At the DFT-PBEsol level, Hf3Zr2N5 [C2/m] (-2.4% uniaxial strain along [001]) (remark: doubtful: it includes the strain energy of another functional's geometry) shows an energy difference ΔE with respect to the unstrained lattice of 3.115 meV per atom. According to SevenNet-l3i5 (machine-learned potential), ZnScInO4 [R3m, no. 160] (biaxial ε∥ = +2%, (0001) plane) has an energy difference ΔE with respect to the unstrained lattice of 8.695 meV per atom and a half-trace of the in-plane stress tensor (compression negative) of 5.118 GPa. According to PET-OMat-S (machine-learned potential), rock-salt germanium carbide (biaxial ε∥ = -3%, (001) plane) has an energy difference ΔE with respect to the unstrained lattice of 22.24 meV per atom and a half-trace of the in-plane stress tensor (compression negative) of -11.68 GPa. At the GFN1-xTB (tight binding) level, TaSi3C4 [P3m1] shows a DOS near EF (about ±0.2 eV) of 0.457 states/eV per atom, an arithmetic mean of the Voigt and Reuss shear moduli of 77.06 GPa, a Young's modulus (Voigt–Reuss–Hill average) of 202.1 GPa, an elastic constant C11 of 305.4 GPa, an elastic constant C12 of 128.2 GPa and an elastic constant C13 of 93.51 GPa. At the DFT (LDA) level, Hf3Nb3CrN7 [Cm] (+1.5% biaxial strain in the (010) plane, other dimensions held) shows a mean NN distance of 2.126 angstrom, a shortest Cr nearest-neighbour distance of 1.984 angstrom and a largest Cr–ligand distance in the first coordination shell of 2.301 angstrom. At the MACE-MPA-0 (machine-learned potential) level, Zr2PbSrO6 [I-42m, no. 121] (+3% (001) biaxial strain, out-of-plane dimension fixed) (remark: without LO-TO splitting) shows an ω_max(Γ) of 716 cm-1. According to DFT-PBE, Al2AsSb [P3m1] (+2% uniaxial strain along [0001], other dimensions held) has an energy difference ΔE with respect to the unstrained lattice of 3.866 meV per atom and a uniaxial stress (tension positive) of 2.313 GPa. According to MACE-MPA-0 (machine-learned potential), InB2AlN4 [P3m1] has a volume of 9 A^3/atom. At the rSCAN level, SnTiPb2O6 [P4/mmm, no. 123] shows a hole conductivity effective mass (directional harmonic mean) of 0.507 m0. Experiment gives CdTe (Fm-3m) a bulk modulus of 68.7 GPa (6-coordinate, high-pressure phase). According to DFT-PBE, rock-salt cadmium(II) telluride has a B0 of 47 GPa. At the PET-OMAD-S (machine-learned potential) level, Al3PAs2 [Imm2, no. 44] shows a frequency of the lowest Γ-point optical mode (negative values denote imaginary frequencies) of 86.90 cm-1. According to DFT-r2SCAN, SnTiBa2O6 [P4/mmm, no. 123] has an electron effective mass of 0.39 m0. According to SCAN, MgCO3 (magnesium carbonate) [Pnma, no. 62] (remark: doubtful) has a hole conductivity effective mass (directional harmonic mean) of 4.649 m0. At the DFT-PBE level, V2FeAuO7 [C2, no. 5] (biaxial ε∥ = +1%, (001) plane) shows a lattice parameter a of 7.342 angstrom, a cell parameter along the b axis of 8.335 angstrom, a c-axis lattice parameter of 5.064 angstrom, a volumetric mass density of 5.222 g/cc, a mean NN distance of 1.785 angstrom and a shortest V nearest-neighbour distance of 1.683 angstrom. At the DFT-PBE level, ScY [P-6m2, no. 187] (biaxial ε∥ = +2.4%, (0001) plane) shows a DOS near EF (about ±0.2 eV) of 1.915 states/eV per atom, a ⟨vF⟩ of 2.507 10⁵ m/s, an energy difference ΔE with respect to the unstrained lattice of 9.670 meV per atom and a half-trace of the in-plane stress tensor (compression negative) of 2.205 GPa. At the DFT-PBEsol level, Hf3N4 (trihafnium tetranitride) [I-43d, no. 220] (remark: without LO-TO splitting) shows an ω_max(Γ) of 786 cm-1. When HfN (Fm-3m) is measured, the volume is 11.53 Å³/atom (diffraction). According to DFT-PBEsol, rock-salt hafnium(III) nitride [Fm-3m, no. 225] has a volume of 11 A^3/atom. According to DFT-PBEsol, Ru3NiPt2Al6 [Cmmm] has a volume of 13 A^3/atom. At the RPBE level, NbTaO5 [P21/m, no. 11] shows a calculated direct gap Eg,dir of 2.806 eV. At the DFT-PBEsol level, VTaNbC3 [P3m1] shows a lattice parameter a of 3.086 angstrom, a c-axis lattice parameter of 7.476 angstrom, a volumetric mass density of 9.720 g/cc and a mean NN distance of 2.156 angstrom. In the lab, ScSb (Fm-3m) shows a bulk modulus of 58 GPa (powder, synchrotron X-ray diffraction under pressure). At the PET-OMAD-S (machine-learned potential) level, ScSb (scandium monoantimonide) [Fm-3m, no. 225] (cell parameters taken from ScBi) shows a B0 of 53 GPa. According to DFT-PBE, Ta2Mn2O7 [Fd-3m, no. 227] (remark: not the ground state; doubtful: it includes the strain energy of another functional's geometry) has a formation energy per atom of -2.4 eV/atom. As measured, SnSSe (alloy, P-3m1) has a band gap of 1.59 eV (nanostructure, diffuse reflectance). According to GW (G0W0@PBE), Janus SnSSe [P3m1] has a calculated bandgap energy of 1.3 eV. At the AM05 level, La2NiSnO6 [P4/mmm] shows a total magnetic moment per atom of 0.0 μB per atom.